Computed values

Within PET-MAD-S 1.6 (machine-learned potential), monoclinic Ga2 In1 N6 Sc3 (#10) is found to have a polycrystalline shear modulus in the Voigt-Reuss-Hill approximation of 124.8 GPa, a Hill-averaged Young's modulus of 312.8 GPa, an ω_max(Γ) of the simulation cell of 695.4 cm⁻¹, an excess enthalpy over a mechanical mixture of P2/m ScInN₂ and P2/m ScGaN₂ of 29.92 meV per atom, a Poisson's ratio (Voigt–Reuss–Hill average) of 0.253 and a longitudinal sound velocity v_l (polycrystalline) of 7.937 km/s.
The (010) surface of InGa5As6 (Cm) (12.4 Å film) was studied in DFT-LDA, where its conduction band minimum below the vacuum level equals 4.47 eV.
Within GGA-PBE, orthorhombic Al1 Ga5 Sb6 (#21) is found to have a heat of formation of -0.16 eV per atom.
orthorhombic Al5 Co1 Ni2 Pt1 Ru1 (#38) was studied in GGA-PBE, where its mean density of states in a window of roughly ±0.4 eV centred on E_F equals 0.407 states/eV per atom, its spin polarization near the Fermi level equals -3.58 %, its max. atomic spin moment m_s equals 0.750 μB and its excess enthalpy over a mechanical mixture of Amm2 RuCoNi₃Al₅ and Amm2 RuCoPt₃Al₅ equals -0.865 meV per atom.
Within PET-OMat-S (machine-learned potential), the hexagonal Cd1 In3 (0001) surface (#194) (5.4-Å-thick slab) is found to have a specific surface energy of 0.31 J/m2.
Within GGA-PBE, the orthorhombic Nb1 Si4 W1 (010) surface (#65) (16.1-Å-thick slab) is found to have a specific surface energy of 2.11 J/m2.
monoclinic Ge2 Sn1 (#12) was studied in PET-OMAD-S (machine-learned potential), where its volume equals 26.5 Å³/atom.
monoclinic ordered Al₀.₅In₁.₅GaTe₂S₂ (#6) was studied in GGA-PBE, where its mean density of states in a window of roughly ±0.4 eV centred on E_F equals 0.186 states/eV per atom.
Within DFT-LDA, an atomically thin sheet of tetragonal F4 Pb1 (#139) (1-layer-thick film) is found to have a conduction band minimum below the vacuum level of 7.97 eV.
An atomically thin sheet of graphite (C) (#194) (1-layer-thick film) was studied in HSEsol, where its computed electronic band gap equals 0.00 eV. In experiments on C (P63/mmc), the band gap is 0.0 eV (film, 1 layer, electrical transport in field-effect transistors).
A Zn-on-Sn substitution in zeta′-Au₅Sn (#155) (1 in every 4 substituted) was studied in DFT-LDA (remark: doubtful), where its mean density of states in a window of roughly ±0.4 eV centred on E_F equals 0.316 states/eV per atom.
the rock-salt MgO (110) surface (9.0-Å-thick slab) was studied in MS2, where its computed lowest direct bandgap equals 2.226 eV. In experiments on bulk MgO (NaCl type, Fm-3m), the band gap is 8.0 eV.
Within r²SCAN, a Si-on-I substitution (site 1 of 2) in monoclinic I2 O6 Zn1 (#4) (x_Si = 12.5%) is found to have a net μ_spin per cell of 1.001 μB and a max. atomic spin moment m_s of 0.235 μB.
A neutral Se vacancy (next to 1 Bi and 2 Sb) in a sheet of BiSbSe2Te (20-atom cell) was studied in HSE06@PBE, where its computed widest gap in the density of states around E_F equals 0.730 eV and its computed HOMO-LUMO gap equals 0.528 eV.
Within PBE0@PBE, the (100) surface of matlockite-type SrFBr (P4/nmm) (6.3 Å film) is found to have a computed electronic band gap of 5.51 eV.
tetragonal ZrO₂ was studied in vdW-DF, where its volume equals 12.0 Å³/atom. When it is measured, the volume is 11.16 Å³/atom (diffraction).
Within GGA-PBEsol, a neutral Li monovacancy (6-fold site) in tetragonal ordered Na₀.₂₅Li₀.₇₅H₂N (#82) (cell size N_atoms = 32) is found to have a net μ_spin per cell of 1 μB and a max. atomic spin moment m_s of 0.136 μB.
Within GGA-PBEsol, a neutral C interstitial in orthorhombic PtSi (cell size N_atoms = 32) is found to have a mean density of states in a window of roughly ±0.4 eV centred on E_F of 0.269 states/eV per atom.
Within PBEsol+D3(BJ), the monoclinic ordered Ga₀.₇₅Al₀.₂₅As (010) surface (#8) (9.9-Å-thick slab) is found to have a valence band maximum below the vacuum level of 5.20 eV.
Within r²SCAN, face-centered cubic Au (remark: doubtful: the k-mesh, or the interpolation on it, may be too coarse) is found to have a mean density of states in a window of roughly ±0.4 eV centred on E_F of 0.248 states/eV per atom.
the tetragonal Co2 Cu1 (100) surface (#139) (6.4-Å-thick slab) was studied in r²SCAN (remark: doubtful: it includes the strain energy of another functional's geometry), where its specific surface energy equals 2.29 J/m2.
Within DFT-LDA, the rock-salt PbS (001) surface (#225) (14.6-Å-thick slab) is found to have a specific surface energy of 0.34 J/m2.
Within PET-OMAD-S+D3(BJ) (machine-learned potential), monoclinic Bi1 Sb2 Sc1 Te6 (#8) (remark: without LO-TO splitting) is found to have a top zone-centre optical mode of 224 cm⁻¹.
the monoclinic ordered Mg₀.₂₅Zn₀.₇₅O (010) surface (#8) (6.6-Å-thick slab) was studied in GGA-PBE, where its specific surface energy equals 0.99 J/m2.
A (001) film of Ag (about 10 Å thick, with Au for the outermost Ag) was studied in GGA-PBE, where its mean density of states in a window of roughly ±0.2 eV centred on E_F equals 0.283 states/eV per atom.
Within TPSS, cubic Pb3 Se4 Sn1 (#221) is found to have a heat of formation of -0.55 eV per atom.
trigonal C1 N2 Nb6 (#149) was studied in optB88-vdW, where its mean density of states in a window of roughly ±0.4 eV centred on E_F equals 0.383 states/eV per atom and its excess enthalpy over a mechanical mixture of P3̄1m Nb₂N and P3̄1m Nb₂C equals -21.88 meV per atom.
Within GGA-PBE, Zr2As3PS12 (Pm) is found to have a heat of formation of -0.52 eV per atom.
A neutral O monovacancy (site 1 of 4) in tetragonal ordered Ba₀.₅Sr₀.₅TiO₃ (#99) (30-atom simulation cell, with respect to the elemental phases) was studied in GGA-PBE, where its energy of formation equals 5.29 eV.
A Sb-on-Se substitution (site 1 of 6) in trigonal Hf1 Se6 Sn1 Zr1 (#156) (1 in every 24 substituted) was studied in GGA-PBE (remark: doubtful: it includes the strain energy of another functional's geometry), where its substitution energy equals 1.33 eV.
the trigonal Co2 Mn1 (0001) surface (#164) (5.9-Å-thick slab) was studied in r²SCAN (remark: doubtful), where its electron work function equals 4.76 eV.
Within HSE06@PBE, the (11-20) surface of GaAl2N3 (P3m1) (6.2 Å film) is found to have a computed lowest direct bandgap of 3.435 eV. In the lab, GaAl2N3 (alloy, P63mc) shows a band gap of 4.87 eV (film, optical transmittance and reflectance).